DFT results

At the PBEsol level, Sr4SbTe2Cl in I4/mmm (remark: without LO-TO splitting) shows a highest zone-center phonon frequency of 140 cm⁻¹.
According to MACE-MPA-0 (machine-learned potential), a Vac_Mn⁰ center in orthorhombic RbCuMnTe₂ in Imm2 (30-atom supercell, elemental reference states) has a formation energy of -0.13 eV.
At the TM level, an Inᵢ⁰ center in monoclinic In₆NP₃As₂ in Pm (simulation box of 24 atoms) shows a calculated gap between filled and empty levels of 0.000 eV.
According to MS-B86bl, the (100) face of tetragonal MgHg₂Zn₂Se₅ in I-4m2 (8.3 Å slab) has a calculated band gap of 1.37 eV.
According to r²SCAN, a neutral In vacancy in Mg2InVO6 in R3 (40-atom cell) has a calculated gap between filled and empty levels of 0.860 eV.
At the LAK level, a Vac_Ge⁰ center (site 4 of 6) in tetragonal SnGe₁₁ in P-4m2 (Ge-rich limit, 24-atom supercell) (remark: doubtful: it includes the strain energy of another functional's geometry) shows a formation energy of 2.63 eV.
According to PBEsol, chalcopyrite silver thiogallate has a volume of 20.9 Å³ per atom. Experiment gives AgGaS2 (I-42d) a volume of 21.15 Å³/atom (diffraction).
According to r2SCAN+rVV10, a Vac_Br⁰ center in cubic Rb₂ReBr₆ in Fm-3m (simulation box of 36 atoms) (remark: not the ground state) has a net spin moment of the cell of 13 μB and a largest spin moment on one atom of 2.777 μB.
According to PBEsol+D3(BJ), a neutral Cs vacancy in CsKS in P4/nmm (24-atom cell, from the pure elements) (remark: doubtful: it includes the strain energy of another functional's geometry) has a formation energy of 3.24 eV.
According to r²SCAN, a Vac_Co⁰ center in tetragonal Ti₅Mn₄Co in P4/mmm (simulation box of 40 atoms) (remark: doubtful) has a spin polarisation near the Fermi level of -56.07 %.
At the HSE03 level, a Liᵢ⁰ center in hexagonal V₂WMoS₈ in P-6m2 (simulation box of 36 atoms) shows a net spin moment of the cell of 5.028 μB and a largest spin moment on one atom of 1.173 μB.
At the HSE03+SOC level, a sheet of TiSnSe2Te2 in P2/m (1 layer) (remark: doubtful) shows a work function of 5.40 eV.
At the r²SCAN level, a Te_Ta center in orthorhombic lanthanum tantalate (1 out of 4) shows a net spin moment of the cell of 1 μB and a largest spin moment on one atom of 0.182 μB.
At the optB86b-vdW level, Hf3Zr3TiN7 in I4mm (remark: doubtful: it includes the strain energy of another functional's geometry) shows a formation energy of -1.96 eV per atom.
According to r²SCAN, the (11-20) surface of K2AgAuTe2 in P-6m2 (7.0 Å film) has an ionization potential of 4.64 eV.
At the PBEsol level, an Ag_Cu center in tetragonal V₂CuAl in P4/mmm (1 out of 8) shows a substitution energy of 0.73 eV.
At the r²SCAN level, tetragonal Cu₂ZnBr₄ in P-42m shows a mean electron effective mass of 0.27 electron masses.
At the r²SCAN level, the (110) surface of Mo3Cr in P4/mmm (8.7 Å film) shows a work function of 4.60 eV.
At the HSE06 level, a Vac_C⁰ center (site 2 of 2) in rhombohedral TiMoC in R3m (24-atom supercell, elemental reference states) (remark: doubtful: it includes the strain energy of another functional's geometry) shows a formation energy of 1.98 eV.
At the PET-OMat-S+D3(BJ) (machine-learned potential) level, triclinic HfZrTi₂Sn₂S₁₂ in P1 shows a volume of 21.0 Å³ per atom.
At the PBEsol level, a Vac_B⁰ center in orthorhombic InAlB₂N₄ in Pmm2 (simulation box of 32 atoms) (remark: doubtful: the moment doesn't fit the electron count, so bands are partly filled on this k-mesh) shows a net spin moment of the cell of 2.039 μB and a largest spin moment on one atom of 0.226 μB.
At the r²SCAN level, the (010) face of monoclinic Mg₃Se₂Te in Cc (13.0 Å slab) shows an electron affinity of 3.19 eV.
According to PBEsol, monoclinic TiPt₂Zn₂ in C2/m has a density of states within about 0.2 eV of the Fermi level of 0.557 states/eV per atom.
At the r²SCAN level, a neutral Sb-on-Pd antisite in ZrPd2Sb in P63/mmc (32-atom cell) shows a mean outward shift of the defect site's first shell of neighbours of 0.140 Å and a largest shift of a host atom of 0.388 Å.
At the DD-PBE0 level, Sn2OF2 in C2/m shows a calculated widest gap near the Fermi level of 3.624 eV and a calculated gap between filled and empty levels of 3.624 eV.
According to HSE06, a Pb_Mg center in tetragonal BaMg₂Ge₂ in I4/mmm (1 out of 10) has a density of states within about 0.4 eV of the Fermi level of 0.304 states/eV per atom.
According to r2SCAN+rVV10, the (010) surface of Ta5Co in Cmmm (13.3 Å film) has a work function of 4.78 eV.
At the PET-OMat-S (machine-learned potential) level, the (010) face of orthorhombic In₂AlSb₃ in Imm2 (20.3 Å slab) shows a surface energy of 0.37 J/m².
At the HLE17 level, an As_O center in rhombohedral ScAl₂CNO in R-3m (1 out of 8) shows a calculated widest gap near the Fermi level of 0.626 eV and a calculated gap between filled and empty levels of 0.000 eV.
At the PBEsol+DMFT level, Co substituting for Ni in VNi2Al in Fm-3m (1 in 16) shows a largest lasting moment of a d shell in the paramagnet of 0.597 μB and a largest instantaneous moment of a d shell of 1.973 μB.
At the PBEsol level, a Nb_Mo center in tetragonal MoPt₂Cu in P4/mmm (1 out of 8) shows a density of states within about 0.4 eV of the Fermi level of 0.585 states/eV per atom.
According to r2SCAN+D3(BJ)-ATM, a sheet of NbMoS2Se2 in Cm (2 layers) has a density of states within about 0.2 eV of the Fermi level of 0.500 states/eV per atom.